Simulation summary

* Na3YBr6 (sodium yttrium bromide) in P21/c: r2SCAN, of the electrons alone, at long wavelengths birefringence 0.011, refractive index 1.756
* Na2Ti2O5 in C2/m: r2SCAN magnetic moment 0.00 μB per atom
* As2 Ca1 Zn2 in P-3m1, temperature: 300: self-consistent phonons (a learned potential corrected by r2SCAN, on DFT's structure as the potential relaxed it when warm) lowest static frequency in the superlattice at 300 K by SCPH in a potential corrected to r2SCAN 27 cm⁻¹, static frequency of the softest mode that doubles the cell at 300 K by SCPH in a potential corrected to r2SCAN 43 cm⁻¹, static frequency of the lowest optical mode at Γ at 300 K by SCPH in a potential corrected to r2SCAN 70 cm⁻¹, anharmonicity σ at 300 K by SCPH in a potential corrected to r2SCAN 0.26, volume at 300 K by SCPH in a potential corrected to r2SCAN 21.10 Å³ per atom, vibrational free energy at 300 K by SCPH in a potential corrected to r2SCAN -29.5 meV per atom; vs expt.: volume 21.03 Å³/atom (diffraction)
* Al1 Cd2 Sb1 Se2 in Pmn21: HSE06 formation energy -0.62 eV per atom
* K1 O6 Te2 Y1 in Pnma: r2SCAN computed Kane energy of the transition across the least direct gap 0.00 eV
* CsKHfO3 in I4mm: r2SCAN electronic permittivity 3.30, lowest optical vibration at Γ 74 cm⁻¹, highest vibration at Γ, with the longitudinal shift 748 cm⁻¹, mean frequency of the polar vibrations 168 cm⁻¹, ions' part of the static permittivity 6.9
* Hg1 O6 Sb2 in P-31m: r2SCAN electronic permittivity by r2SCAN 4.35
* TlSnSbS3 in Cc: r2SCAN volume 27.9 Å³ per atom
* Mg1 Mn1 S1 Se1 in P4/nmm: r2SCAN density 4.19 g/cm³, energy above competing phases 39 meV/atom, cohesive energy 3.88 eV/atom
* In3 Rh1 in P42/mnm: r2SCAN root-mean-square Fermi velocity 5.57 10⁵ m/s
* NaHfF5 in Pnma: r2SCAN density 4.96 g/cm³, energy above competing phases 17 meV/atom, cohesive energy 5.50 eV/atom
* Na1 Sn1 Sr1 in P63/mmc: r2SCAN+rVV10 volume 32.8 Å³ per atom